{"formula": "AlBNP", "sg": "Pmc21", "case": "+1% biaxial strain in the (001) plane", "xc": "PBEsol on HSE06 bands with spin–orbit coupling", "electron mobility at 300 K (mean over directions) [cm²/(V s)]": 89.52, "electron mobility at 300 K (in the strained plane, on average) [cm²/(V s)]": 116.9, "electron mobility at 300 K (normal to the strained plane) [cm²/(V s)]": 34.78, "hole mobility at 300 K (mean over directions) [cm²/(V s)]": 147.0, "hole mobility at 300 K (in the strained plane, on average) [cm²/(V s)]": 180.8, "hole mobility at 300 K (normal to the strained plane) [cm²/(V s)]": 79.24}
{"formula": "BeCdO2", "sg": "I-42d", "case": "-2% uniaxial strain along [100]", "xc": "PBEsol on HSE06 bands with spin–orbit coupling", "electron mobility at 300 K (mean over directions) [cm²/(V s)]": 120.4, "electron mobility at 300 K (along the stress) [cm²/(V s)]": 131.4, "electron mobility at 300 K (across the stress, on average) [cm²/(V s)]": 114.8}
{"formula": "HTeY", "sg": "P-6m2, no. 187", "xc": "PBEsol on HSE06 bands with spin–orbit coupling", "electron mobility at 300 K (mean over directions) [cm²/(V s)]": 161.6, "electron mobility at 300 K (in the basal plane) [cm²/(V s)]": 176.9, "electron mobility at 300 K (along c) [cm²/(V s)]": 130.9, "electron mobility at 300 K (along the stress) [cm²/(V s)]": 130.9, "electron mobility at 300 K (across the stress, on average) [cm²/(V s)]": 176.9, "hole mobility at 300 K (mean over directions) [cm²/(V s)]": 539.6}
{"formula": "cadmium telluride", "case": "+1% (111) biaxial strain", "xc": "PBEsol on HSE06 bands with spin–orbit coupling", "electron mobility at 300 K (mean over directions) [cm²/(V s)]": 1184, "electron mobility at 300 K (in the strained plane, on average) [cm²/(V s)]": 1189, "electron mobility at 300 K (normal to the strained plane) [cm²/(V s)]": 1174, "hole mobility at 300 K (mean over directions) [cm²/(V s)]": 101.7, "hole mobility at 300 K (in the strained plane, on average) [cm²/(V s)]": 75.18, "hole mobility at 300 K (normal to the strained plane) [cm²/(V s)]": 154.8, "measured": "unstrained CdTe (F-43m): electron mobility = 1050 cm²/(V s) (295 K), hole mobility = 100 cm²/(V s) (maximum value)"}
{"formula": "ZnAlAsS", "sg": "R3m", "case": "-3.6% biaxial strain in the (0001) plane", "xc": "PBEsol on HSE06 bands with spin–orbit coupling", "electron mobility at 300 K (mean over directions) [cm²/(V s)]": 323.2, "electron mobility at 300 K (in the strained plane, on average) [cm²/(V s)]": 288.7, "electron mobility at 300 K (normal to the strained plane) [cm²/(V s)]": 392.1, "hole mobility at 300 K (mean over directions) [cm²/(V s)]": 167.1, "hole mobility at 300 K (in the strained plane, on average) [cm²/(V s)]": 234.8, "hole mobility at 300 K (normal to the strained plane) [cm²/(V s)]": 31.83}
{"formula": "lithium nitride", "sg": "Pm-3m, no. 221", "case": "under uniaxial strain of +2% in the [001] direction", "xc": "PBEsol on HSE06 bands with spin–orbit coupling", "electron mobility at 300 K (mean over directions) [cm²/(V s)]": 532.5, "electron mobility at 300 K (along the stress) [cm²/(V s)]": 545.5, "electron mobility at 300 K (across the stress, on average) [cm²/(V s)]": 526.0, "hole mobility at 300 K (mean over directions) [cm²/(V s)]": 28.46, "hole mobility at 300 K (along the stress) [cm²/(V s)]": 30.12, "hole mobility at 300 K (across the stress, on average) [cm²/(V s)]": 27.63}
{"formula": "Al2CO", "sg": "R-3m", "xc": "PBEsol on HSE06 bands with spin–orbit coupling", "electron mobility at 300 K (mean over directions) [cm²/(V s)]": 494.9, "electron mobility at 300 K (in the basal plane) [cm²/(V s)]": 371.7, "electron mobility at 300 K (along c) [cm²/(V s)]": 741.5, "hole mobility at 300 K (mean over directions) [cm²/(V s)]": 33.67, "hole mobility at 300 K (in the basal plane) [cm²/(V s)]": 50.49, "hole mobility at 300 K (along c) [cm²/(V s)]": 0.025}
{"formula": "InN4ScY2", "sg": "Pmmm, no. 47", "case": "external pressure of 2.5 GPa", "xc": "PBEsol on HSE06 bands with spin–orbit coupling", "electron mobility at 300 K (mean over directions) [cm²/(V s)]": 330.7}
{"formula": "KLiO2Zn", "sg": "P3m1, no. 156", "xc": "PBEsol on HSE06 bands with spin–orbit coupling", "electron mobility at 300 K (mean over directions) [cm²/(V s)]": 102.5, "electron mobility at 300 K (in the basal plane) [cm²/(V s)]": 111.0, "electron mobility at 300 K (along c) [cm²/(V s)]": 85.28}
{"formula": "wurtzite cadmium selenide", "case": "-0.5% (11-20) biaxial strain", "xc": "PBEsol on HSE06 bands with spin–orbit coupling", "electron mobility at 300 K (mean over directions) [cm²/(V s)]": 731.9, "electron mobility at 300 K (in the strained plane, on average) [cm²/(V s)]": 731.6, "electron mobility at 300 K (normal to the strained plane) [cm²/(V s)]": 732.4, "hole mobility at 300 K (mean over directions) [cm²/(V s)]": 40.32, "hole mobility at 300 K (in the strained plane, on average) [cm²/(V s)]": 42.46, "hole mobility at 300 K (normal to the strained plane) [cm²/(V s)]": 36.03, "measured": "unstrained CdSe (P63mc): hole mobility = 50 cm²/(V s) (300 K); unstrained CdSe (hexagonal (α), P63mc): electron mobility = 650 cm²/(V s)"}
{"formula": "orthorhombic SiS2", "sg": "Ibam", "xc": "PBEsol on HSE06 bands with spin–orbit coupling", "electron mobility at 300 K (mean over directions) [cm²/(V s)]": 80.55, "electron mobility at 300 K (along the stress) [cm²/(V s)]": 78.95, "electron mobility at 300 K (across the stress, on average) [cm²/(V s)]": 81.35, "hole mobility at 300 K (mean over directions) [cm²/(V s)]": 26.35, "hole mobility at 300 K (along the stress) [cm²/(V s)]": 8.692, "hole mobility at 300 K (across the stress, on average) [cm²/(V s)]": 35.18}
{"formula": "rock-salt zinc oxide", "sg": "Fm-3m, no. 225", "case": "under +3.6% shear between [110] and [001]", "xc": "PBEsol on HSE06 bands with spin–orbit coupling", "electron mobility at 300 K (mean over directions) [cm²/(V s)]": 410.2, "measured": "unstrained ZnO (zincite, P63mc): electron mobility = 200 cm²/(V s) (lattice mobility)"}